Calculated properties

Ba3Mg2Cu2As4 in P-3m1 by PBE0 => theoretical direct band gap 1.895 eV
tetragonal silicon disulfide in No. 122, -4.5% uniaxial strain along [001], other dimensions held by DFT-HSE06 => theoretical direct band gap 4.079 eV
TeBr3 in Cm, at 1.5 GPa by LC-ωPBE => theoretical direct band gap 7.298 eV
ZnPb3O4 in Pmm2, on the lattice of ZnSn3O4 by DFT (LDA) => theoretical direct band gap 1.337 eV
B$_{8}$P$_{3}$As$_{4}$Sb in No. 6 by DFT-HSE06 => theoretical direct band gap 1.553 eV
zinc silicon nitride in No. 156, +1.5% uniaxial strain along [11-20] by DD-PBE0 => theoretical direct band gap 2.011 eV
HfSn$_{3}$S$_{6}$Se$_{2}$ in No. 166 by GW (G0W0@r2SCAN) => theoretical direct band gap 1.584 eV
MgCO3 in P321, +1% uniaxial strain along [0001] by GW (G0W0@r2SCAN) => theoretical direct band gap 8.623 eV
GeCl2 in P212121 by DFT-HSE06 => theoretical direct band gap 3.403 eV
BaSrAs$_{2}$ in No. 187 by DFT-r2SCAN => theoretical direct band gap 0.949 eV
SrPbZn₂O₂S₂ in P3m1, No. 156 by HSE03 => theoretical direct band gap 3.211 eV
CuPt-ordered InAlP$_{2}$ by GLLB-SC => theoretical direct band gap 2.760 eV; vs measured: Al0.5In0.5P (alloy, F-43m): smallest direct gap 2.61 eV (film, 6e+17 carriers per cm³, p-type cladding layer in laser structure, photoreflectance)
wurtzite magnesium telluride in No. 186 by MVS => theoretical direct band gap 4.060 eV; vs measured: band gap 3.49 eV (β, wurtzite, direct)
Ca$_{4}$NPTe in No. 63, on the lattice of Ca4NAsTe by r2SCAN+rVV10 => theoretical direct band gap 1.335 eV
Rb$_{2}$KNbO$_{4}$ in No. 121 by DFT-r2SCAN => theoretical direct band gap 3.874 eV
In$_{3}$AlP$_{4}$ in No. 6 by GW (G0W0@HSE06) => theoretical direct band gap 2.160 eV; vs measured: In3AlP4 (alloy, P63mc): band gap 2.05 eV (nanostructure, 300 K, cathodoluminescence)
zirconium germanate in No. 65, +1.5% biaxial strain in the (001) plane, other dimensions held by revTPSS => theoretical direct band gap 1.465 eV
strontium orthoplumbate in No. 55 by evGW0@r2SCAN => theoretical direct band gap 2.817 eV; vs measured: band gap 1.75 eV (orthorhombic Pbam, powder, 300 K, UV-Vis diffuse reflectance)
Ag2CdSiS4 in Pmn21, +1.2% biaxial strain in the (010) plane by DFT-HSE06 => theoretical direct band gap 2.221 eV; vs measured: unstrained Ag2CdSiS4 (Pmn21): band gap 2.56 eV (powder, diffuse reflectance)
SnPb$_{3}$S$_{3}$Se in No. 160 by WC (remark: doubtful: the gap is so narrow that the bands may be crossed or inverted) => theoretical direct band gap 0.051 eV
BaMgSF$_{2}$ in No. 99 by MN12-SX => theoretical direct band gap 3.954 eV
KCuC$_{2}$ in No. 123 by DFT-r2SCAN => theoretical direct band gap 1.956 eV
K$_{2}$CdO$_{2}$ in No. 139 by DFT-r2SCAN => theoretical direct band gap 2.037 eV
MgZn$_{2}$PBr$_{3}$ in No. 6, on the lattice of CdZn2PBr3 by GW (G0W0@r2SCAN) => theoretical direct band gap 3.494 eV